monoclinic MoPdTe4 [P2/m]
functional: rev-vdW-DF2
density of electronic states g(E) within roughly 0.2 eV on either side of the Fermi level: 0.749 states/eV per atom

rhombohedral Au3Co3Sn2 [R3m]
functional: MACE-MPA-0 (machine-learned potential)
volume per atom: 17.6 Å³ per atom

hexagonal MoP, biaxial ε_∥ = -2.25%, (0001) plane
functional: rSCAN
volume per atom: 14.0 Å³ per atom
experiment: unstrained MoP (P-6m2): volume 14.35 Å³/atom (diffraction)

monoclinic CGe2Si3 [Cm], +2% biaxial strain parallel to (010), zero out-of-plane strain
functional: PET-OMat-S (machine-learned potential)
strain energy: 9.923 meV atom⁻¹
mean in-plane normal stress in the tension-positive convention: 4.372 GPa

baddeleyite-type NbNO [P21/c], +3% biaxial strain in the (001) plane
functional: MACE-MPA-0 (machine-learned potential)
strain energy: 22.61 meV atom⁻¹
mean in-plane normal stress in the tension-positive convention: 10.54 GPa

rhombohedral MgTe2Zn [R3m]
functional: GGA-PBE
formation energy from the elements: -0.65 eV per atom

rock-salt InN [Fm-3m], -0.8% uniaxial strain along [001]
functional: GGA-PBEsol
lowest ω_opt(Γ) (< 0 if imaginary): 261.0 cm-1

orthorhombic Ag6SbSn [Pmm2]
functional: GGA-PBEsol
volume per atom: 18.4 Å³ per atom

monoclinic Br8CsRb [Pc], fixed CsRbI8 cell
functional: AM05
calculated smallest direct gap: 2.070 eV

monoclinic C5Nb2Ta8 [C2/m], +4.5% strain along [100], no Poisson relaxation
functional: PET-OMat-S (machine-learned potential)
strain energy: 33.31 meV atom⁻¹
longitudinal stress in uniaxial tension (+) or compression (−): 16.23 GPa

tetragonal AgAuSb [P4/nmm]
functional: LDA
density of electronic states g(E) within roughly 0.2 eV on either side of the Fermi level: 0.326 states/eV per atom

rhombohedral MnS [R-3m], biaxial ε_∥ = +3.6%, (0001) plane
functional: LDA
net magnetization: 0.00 μ_B/atom

trigonal Cu2SSe [P3m1]
functional: r²SCAN
density of electronic states g(E) within roughly 0.4 eV on either side of the Fermi level: 0.297 states/eV per atom

VMo3S8 [P-6m2], on the lattice of TaMo3S8
functional: rev-vdW-DF2
density of electronic states g(E) within roughly 0.4 eV on either side of the Fermi level: 0.164 states/eV per atom
spin polarization ratio near the Fermi energy: -22.48 %
largest single-site spin moment (m_max): 0.727 μB

Tl2ZnCrF7 [Ima2]
functional: r²SCAN
largest single-site spin moment (m_max): 2.870 μB

orthorhombic B4FeHo [Pbam]
functional: GGA-PBE
formation energy from the elements: -0.63 eV per atom